Within HSE06@PBE, trigonal Zn3CdS4 (P3m1) is found to have a computed band gap of 2.51 eV. In the lab, Cd0.25Zn0.75S (alloy, P63mc) shows a band gap of 3.2 eV (film, optical absorption). β-Ge3N4 (+1% biaxial strain in the (0001) plane) was studied in HSE06@PBE, where its computed band gap equals 3.36 eV.